| formula | space group | system | theory | result | lab value |
|---|---|---|---|---|---|
| K2SrZn2S4 | C2/m | neutral Sr_K, pure-element reservoirs, 27-atom supercell | GGA-PBEsol | E_f 0.21 eV | - |
| rhombohedral BaBiO3 | R-3 | - | GGA-PBEsol | length of lattice vector a 6.178 Å; c-axis lattice parameter 14.86 Å | a = 6.173, c = 15.015 Å (diffraction) |